First-principles data

At the PET-OMAD-S (machine-learned potential) level, the (001) surface of rutile WO2 (P42/mnm) (4.0 Å film) shows a surface energy of 2.0 J/m2.
At the DFT (PBEsol) level, CaCoSi2O6 (C2/c) shows a largest spin moment on one atom of 2.534 μB. In experiments on it, the ordered moment is 3.3 μB (for Co, neutron powder diffraction).
According to MACE-MPA-0 (machine-learned potential), the (11-20) surface of CdZn4S5 (R3m) (5.8 Å film) has a surface energy of 0.4 J/m2.
At the DFT (PBE) level, the (110) surface of KNaGeF6 (F-43m) (11.7 Å film) shows an ionization energy of 8.3 eV.
According to PBE+D3(BJ), a 2D sheet of MoSeTe (P-3m1) (3 monolayers) has a cleavage energy of 0.6 J/m2.
At the SevenNet-0 (machine-learned potential) level, VFeB2 (010) (Amm2) (d_slab = 7.5 Å) shows a surface energy of 3.0 J/m2.
According to r2SCAN meta-GGA, a 2D sheet of MoWSe3Te has a lattice constant a of 3.381 Å, a lattice constant b of 5.839 Å, a mean distance to the nearest neighbour of 2.562 Å, a height between the outermost atoms of 3.526 Å, a mean distance from W to its 6 nearest neighbours of 2.595 Å and a mean distance from Mo to its 6 nearest neighbours of 2.572 Å.
According to LDA (VWN), orthorhombic nickel monosilicide (Pnma) has a density of states within about 0.2 eV of the Fermi level of 0.286 states/eV per atom.